Simulation summary

rhombohedral NbKO3 (R3m) | r²SCAN | volume per atom 13.0 Å3/atom [lab value: NbKO3 (P4mm): volume 12.98 Å³/atom (diffraction)]
Tl2Al2Se3S (Pm) | PBEsol | hole eff. mass (directional harmonic avg.) 0.864 m_0 | median energy of optical transitions 4.714 eV
YGaSnSi (P4/mmm) | r²SCAN | volume per atom 21.2 Å3/atom
Ni2TiW5 (P-4m2) | HSEsol | DOS near E_F (about ±0.2 eV) 0.672 states/eV per atom
La2CoIn8 (P4/mmm) | PET-OMat-S (machine-learned potential) | bulk modulus B_0 56 GPa
Pt2Pd8MgInGe2 (I4/mmm), +1.2% biaxial strain in the (001) plane | PBEsol | volume per atom 15.8 Å3/atom
TaCoCu2Al4 (P4/mmm) | LDA | magnetic moment 0.00 μB per atom
C4H6N4O4 (R-3) | r2SCAN+D3(BJ) | cell parameter a 23.03 angstrom | ρ 1.794 g/cm3 | mean NN distance 1.122 angstrom | shortest O–neighbor distance in the first coordination shell 1.026 angstrom | longest O–X distance (X = first-shell neighbor) 1.259 angstrom [lab value: a = 23.093, c = 6.603 Å (293 K, diffraction)]
Pt2SnS4Se2 (P3m1), +0.75% biaxial strain parallel to (0001) | r2SCAN+D3(BJ) | strain energy per atom 1.356 meV per atom | mean in-plane stress σ_∥ (positive = tensile) 1.408 GPa
Sr4GeTeSe4 (I4/m) | PET-OMat-S (machine-learned potential) | elastic stiffness coefficient c44 19.00 GPa | Poisson's ratio (Hill) 0.245 | isotropic aggregate V_P 3.993 km/s | polycrystalline transverse sound velocity 2.320 km/s | Debye temperature Θ_D from the average sound velocity 244.0 K
SnAu3Pt4 (I4/mmm) | PBEsol | E_form -0.12 eV/atom
AlNiFe2C (P4/mmm) | PBEsol+SOC | DOS near E_F (about ±0.2 eV) 0.812 states/eV per atom | maximum local spin moment 0.898 μB | magnitude of the largest atomic orbital magnetic moment 0.008 μB
RuNbSr8O12 (R-3) | MACE-MPA-0 (machine-learned potential) | volume per atom 15.6 Å3/atom
Ga6Zn2Y (P6/mmm) | r²SCAN | DOS near E_F (about ±0.2 eV) 0.363 states/eV per atom
VHfS4 (P-3m1) | MS-B86bl (remark: doubtful: it includes the strain energy of another functional's geometry) | E_form -1.09 eV/atom
Fe4MnV5 (P4/mmm) | r²SCAN (remark: doubtful; without LO-TO splitting) | highest optical phonon frequency at Γ 293 cm^-1
Cd2HgS2Te (I-4m2) | AK13 | electron effective mass m* 0.19 m_0
NiSiP2 (Ima2) | BEEF-vdW (remark: doubtful: it includes the strain energy of another functional's geometry) | E_form -0.21 eV/atom
Ti2Ba3O7 (Imm2), -2% biaxial strain parallel to (010) | HSE06 | calculated E_g^dir 3.457 eV
MgHgZnTe3 (Imm2) | MACE-MPA-0+D3(BJ) (machine-learned potential) | volume per atom 32.4 Å3/atom
C2H6Hg2O6Se2 (C2/c), at 6 GPa | DD-RSH-CAM | calculated E_g^dir 4.292 eV
AlKTe2 (P42/m), +3% biaxial strain parallel to (001) | GW (G₀W₀@r2SCAN) | calculated band gap E_g 3.94 eV
TaRuCo2 (P4/mmm), -1.2% uniaxial strain along [100] | PET-OMAD-S (machine-learned potential) | lowest ω_opt(Γ) (< 0 if imaginary) 146.3 cm^-1
Pt2VMoSe8 (P2) | r2SCAN+rVV10 (remark: doubtful) | cell parameter a 5.985 angstrom | unit cell dimension b 6.948 angstrom | c lattice constant 6.231 angstrom | ρ 7.490 g/cm3 | mean NN distance 2.466 angstrom | interaxial angle β in the conventional cell 90.14 deg